CsPb(CO3)F (P-6m2): calculated and measured properties

### Volume
| source | value | notes |
|---|---|---|
| r2SCAN meta-GGA | 18.08 Å³/atom | calculated |
| DFT (PBEsol) | 17.74 Å³/atom | calculated |
| DFT-LDA | 16.71 Å³/atom | calculated |
| SevenNet-0+D3(BJ) (machine-learned potential) | 18.28 Å³/atom | calculated |
| PET-OMat-S (machine-learned potential) | 18.83 Å³/atom | calculated |
| SevenNet-0 (machine-learned potential) | 18.73 Å³/atom | calculated |
| SevenNet-l3i5 (machine-learned potential) | 18.78 Å³/atom | calculated |
| HSE06 hybrid DFT | 18.33 Å³/atom | calculated |
| WC | 17.64 Å³/atom | calculated |
| PBEsol+SOC | 17.74 Å³/atom | calculated |
| r²SCAN-L | 18.09 Å³/atom | calculated |
| PBEsol0 | 17.54 Å³/atom | calculated |
| vdW-DF2 | 19.37 Å³/atom | calculated |
| expt. | 18.35 Å³/atom | 293 K, diffraction |

### Lattice constant a
| source | value | notes |
|---|---|---|
| r2SCAN meta-GGA | 5.414 Å | calculated |
| HSE06 hybrid DFT | 5.442 Å | calculated |
| expt. | 5.393 Å | single crystal, 213 K, single-crystal X-ray diffraction |

### Highest zone-center phonon (calculated without LO-TO splitting)
| source | value | notes |
|---|---|---|
| DFT (PBEsol) | 1411 cm⁻¹ | calculated |
| DFT-LDA | 1449 cm⁻¹ | calculated |
| PBEsol+SOC | 1407 cm⁻¹ | calculated |
| PET-OMat-S (machine-learned potential) | 1387 cm⁻¹ | calculated |
| PBEsol0 | 1493 cm⁻¹ | calculated |
| r2SCAN meta-GGA | 1425 cm⁻¹ | calculated |
| HSE06 hybrid DFT | 1467 cm⁻¹ | calculated |
| expt. | 1407 cm⁻¹ | vibrational spectroscopy |

### Band gap
| source | value | notes |
|---|---|---|
| HSE06 hybrid DFT | 4.71 eV | calculated |
| HSEsol | 4.62 eV | calculated |
| mBJ | 5.22 eV | calculated |
| r²SCAN+D3(BJ) | 3.95 eV | calculated |
| DD-r²SCANH with spin-orbit coupling | 5.45 eV | calculated |
| PBEsol+SOC | 2.78 eV | calculated |
| GW (G0W0 from HSE06) | 5.81 eV | calculated |
| r²SCAN-L | 3.74 eV | calculated |
| LMBJ | 5.42 eV | calculated |
| vdW-DF2 | 3.45 eV | calculated |
| DFT (PBEsol) | 3.39 eV | calculated |
| DFT-LDA | 3.27 eV | calculated |
| evGW0@r²SCAN | 5.46 eV | calculated |
| r2SCAN meta-GGA | 3.98 eV | calculated |
| expt. | 4.1 eV | experimental value quoted from Tran et al. 2014 |
| expt. | 4.15 eV | - |

### Lattice constant c
| source | value | notes |
|---|---|---|
| r2SCAN meta-GGA | 4.983 Å | calculated |
| HSE06 hybrid DFT | 4.997 Å | calculated |
| expt. | 5.107 Å | 293 K, diffraction |
| expt. | 5.116 Å | single crystal, 213 K, single-crystal X-ray diffraction |